DFT results

Calculations on MgAl2GeO6 (P-3m1) with r2SCAN+D3(BJ) yield a CBM effective mass of 0.45 m_e. With GGA-PBEsol, we obtain for FePd (R-3m) a magnetization M of 1.57 μB per atom. Experimentally, Fe0.5Pd0.5 (alloy, Fm-3m) has a saturation moment per atom of 1.586 μB.